{"compound": "CdS6Zn5", "space_group": "Cm", "system": "neutral sulfur vacancy (site 2 of 6), 24-atom cell", "method": "r²SCAN", "calculated widest gap near the Fermi level [eV]": 2.101, "calculated gap between filled and empty levels [eV]": 2.101}
{"compound": "wurtzite AsGa", "space_group": "P6_3mc", "system": "antimony atom occupying an arsenic lattice site, 1 in 24", "experiment": "undoped AsGa (phase not stated): band gap 1.4 eV (cesiated surface)", "method": "LDA", "calculated widest gap near the Fermi level [eV]": 0.249, "calculated gap between filled and empty levels [eV]": 0.249}
{"compound": "Ga2In2N5Sc", "space_group": "R3m", "system": "neutral oxygen at an interstitial site, 30-atom cell", "method": "PBEsol", "calculated widest gap near the Fermi level [eV]": 0.762, "calculated gap between filled and empty levels [eV]": 0.762}
{"compound": "Cd2MgS2Se", "space_group": "Cm", "system": "neutral magnesium self-interstitial, 36-atom cell", "method": "HSE06", "calculated widest gap near the Fermi level [eV]": 1.255, "calculated gap between filled and empty levels [eV]": 0.713}
{"compound": "CdZn6Te7", "space_group": "R3m", "method": "BLYP", "calculated widest gap near the Fermi level [eV]": 0.924, "calculated gap between filled and empty levels [eV]": 0.924}
{"compound": "AsS2Sb2", "space_group": "C2/m", "system": "gallium atom occupying an antimony lattice site (3-fold site), 1 in 12", "method": "optB88-vdW", "calculated widest gap near the Fermi level [eV]": 0.528, "calculated gap between filled and empty levels [eV]": 0.528}
{"compound": "Al6As5Ga2Sb3", "space_group": "Cm", "method": "PBEsol", "calculated widest gap near the Fermi level [eV]": 0.500, "calculated gap between filled and empty levels [eV]": 0.500}
{"compound": "MgO5ScTa", "space_group": "Amm2", "system": "sulfur atom occupying an oxygen lattice site (site 2 of 6), 1 in 30", "method": "r²SCAN", "remark": "doubtful: the cell isn't fully relaxed", "calculated widest gap near the Fermi level [eV]": 3.837, "calculated gap between filled and empty levels [eV]": 3.837}
{"compound": "S3Se2TeZn6", "space_group": "P3m1", "method": "r²SCAN", "calculated widest gap near the Fermi level [eV]": 0.754, "calculated gap between filled and empty levels [eV]": 0.754}
{"compound": "ordered WSe0.5Te1.5", "system": "arsenic atom occupying a tellurium lattice site (site 1 of 3) in a sheet, 1 in 18", "method": "HSE06", "calculated widest gap near the Fermi level [eV]": 1.374, "calculated gap between filled and empty levels [eV]": 0.000}
{"compound": "Cl4K2RbTl", "space_group": "P2/m", "system": "selenium atom occupying a chlorine lattice site (next to 3 K, 1 Rb and 2 Tl), 1 in 16", "method": "r²SCAN", "calculated widest gap near the Fermi level [eV]": 3.188, "calculated gap between filled and empty levels [eV]": 0.463}
{"compound": "Mg2TiO4", "space_group": "P4122", "method": "DD-r²SCANH", "calculated widest gap near the Fermi level [eV]": 6.214, "calculated gap between filled and empty levels [eV]": 6.214}
{"compound": "GeHfO4", "space_group": "C2/c", "system": "sodium atom occupying a hafnium lattice site, 1 in 4", "method": "r²SCAN", "calculated widest gap near the Fermi level [eV]": 3.244, "calculated gap between filled and empty levels [eV]": 0.504}
{"compound": "alpha-B", "space_group": "R-3m", "system": "substitutional beryllium (6-fold site), 1 in 48", "experiment": "undoped B (phase not stated): band gap 1.56 eV (indirect, extrapolated to 0 K, optical absorption)", "method": "PBE0", "remark": "doubtful", "calculated widest gap near the Fermi level [eV]": 1.207}
{"compound": "O2Sr", "space_group": "Cmcm", "system": "lanthanum atom occupying a strontium lattice site, 1 in 12", "method": "r²SCAN+D3(BJ)", "calculated widest gap near the Fermi level [eV]": 1.658, "calculated gap between filled and empty levels [eV]": 1.658}
{"compound": "beta-GaS", "space_group": "P6_3/mmc", "system": "boron atom occupying a gallium lattice site, 1 in 16", "experiment": "undoped GaS (layered hexagonal, P63/mmc): band gap 2.52 eV (photoconductivity spectroscopy)", "method": "GW (G0W0 from r²SCAN)", "calculated widest gap near the Fermi level [eV]": 2.331, "calculated gap between filled and empty levels [eV]": 2.331}
{"compound": "orthorhombic CaGeO3 perovskite", "system": "copper atom occupying a calcium lattice site, 1 in 8", "method": "LDA", "remark": "doubtful: the run may have ended in a false, metastable or unconverged electronic or spin state", "calculated widest gap near the Fermi level [eV]": 1.850, "calculated gap between filled and empty levels [eV]": 0.000}
{"compound": "BaAg2SiSTe3", "space_group": "P1", "method": "r²SCAN50", "calculated widest gap near the Fermi level [eV]": 3.357, "calculated gap between filled and empty levels [eV]": 3.357}
{"compound": "trigonal Ge4Sb2Te7", "method": "vdW-DF3-opt1", "calculated widest gap near the Fermi level [eV]": 0.380, "calculated gap between filled and empty levels [eV]": 0.380}
{"compound": "O3SiZn", "space_group": "R3m", "method": "HSE06", "calculated widest gap near the Fermi level [eV]": 4.040, "calculated gap between filled and empty levels [eV]": 4.040}
{"compound": "NiP15Zn8", "space_group": "P1", "method": "HSE06", "calculated widest gap near the Fermi level [eV]": 0.557, "calculated gap between filled and empty levels [eV]": 0.000}
{"compound": "β-MgMoO4", "space_group": "C2/m", "experiment": "optical gap 4.97 eV (the energy at which the edge's Urbach tails converge, from 100 to 500 K, by optical absorption, on a single crystal)", "method": "PBEsol", "calculated widest gap near the Fermi level [eV]": 3.715, "calculated gap between filled and empty levels [eV]": 3.715}
{"compound": "HfO3Sr", "space_group": "Cmcm", "system": "rhenium atom occupying a strontium lattice site (8-fold site), 1 in 8", "experiment": "undoped HfO3Sr (cubic perovskite, Pm-3m): band gap 6.1 eV", "method": "DD-RSH-CAM", "remark": "doubtful", "calculated widest gap near the Fermi level [eV]": 2.972}
{"compound": "BrCs3H2", "space_group": "P-3m1", "system": "barium atom occupying a cesium lattice site (next to 6 H), 1 in 12", "method": "AM05", "calculated widest gap near the Fermi level [eV]": 2.236, "calculated gap between filled and empty levels [eV]": 0.000}